{"compound": "chalcopyrite copper gallium sulfide", "method": "DFT-PBEsol", "volume [Å³/atom]": 18.3, "experiment": "volume = 18.72 Å³/atom (diffraction)"}
{"compound": "iridium", "space_group": "Cmcm", "method": "TM", "volume [Å³/atom]": 14.1, "experiment": "Ir (Fm-3m): volume = 14.15 Å³/atom (diffraction)"}
{"compound": "Cs4BeP2", "space_group": "R-3m", "method": "DFT-PBEsol", "volume [Å³/atom]": 38.6}
{"compound": "CdGa2", "space_group": "I41/amd", "method": "DFT-PBEsol", "volume [Å³/atom]": 19.8}
{"compound": "AsLaRu2Si", "space_group": "I4mm", "system": "-1% (001) biaxial strain", "method": "PET-MAD-S 1.6 (machine-learned potential)", "volume [Å³/atom]": 18.1}
{"compound": "Al2MnSi", "space_group": "P63/mmc", "method": "SevenNet-l3i5 (machine-learned potential)", "volume [Å³/atom]": 13.5}
{"compound": "Ba2Sr2ZnAu", "space_group": "P-4m2", "method": "DFT-r2SCAN", "volume [Å³/atom]": 41.0}
{"compound": "AgAuSn", "space_group": "R-3m", "method": "PET-MAD-S 1.6 (machine-learned potential)", "volume [Å³/atom]": 21.7}
{"compound": "C3Si2Ti", "space_group": "P63mc", "system": "ε_[0001] = +3%, uniaxial", "method": "SOGGA11", "volume [Å³/atom]": 11.4}
{"compound": "lithium peroxide", "space_group": "P42/mnm", "system": "under an applied pressure of 5 GPa", "method": "DFT-r2SCAN", "volume [Å³/atom]": 8.7, "experiment": "LiO (P63/mmc) at ambient pressure: volume = 8.47 Å³/atom (diffraction)"}
{"compound": "arsenic trifluoride", "space_group": "Pna21", "system": "under an applied pressure of 1.5 GPa", "method": "PET-MAD-S 1.6+D3(BJ) (machine-learned potential)", "volume [Å³/atom]": 14.2}
{"compound": "indium monoselenide", "space_group": "C2/m", "system": "ε_[001] = -4.5%, uniaxial", "method": "r²SCAN+D3(BJ)", "remark": "doubtful: it relaxed to a cell whose proportions differ from the given one's by over 8%", "volume [Å³/atom]": 26.1}